TmAuGe (P63mc): calculated and measured properties

Lattice constant a
- calculated, DFT-PBEsol: 4.414 Å
- experiment: 4.391 Å (X-ray diffraction)

Lattice constant c
- calculated, DFT-PBEsol: 7.18 Å
- experiment: 7.166 Å (X-ray diffraction)